[PBEsol] wurtzite GaN [P63mc], +0.75% biaxial strain in the (0001) plane: softest optical mode frequency at q = 0 (negative if unstable) = 137.0 1/cm, average κL at 300 K = 209.5 W/(m K), phonon thermal conductivity perpendicular to the c-axis at 300 K = 207.9 W/(m K), κL along the c axis at 300 K = 212.6 W/(m K), orientation-averaged phonon thermal conductivity at 300 K for isotopically pure material = 284.6 W/(m K) [measured: GaN (P63mc): thermal conductivity = 2 W/(cm K) (single crystal, 1e+18 carriers per cm³, in the basal plane, 298 K, n-type, laser flash), thermal conductivity = 2 W/(cm K) (single crystal, 1e+18 carriers per cm³, along c, 298 K, n-type, laser flash); unstrained GaN (P63mc): thermal conductivity = 210 W/(m K) (300 K)]
[SCAN] V3Cr [Fm-3m]: calculated VBM–CBM gap = 0.00 eV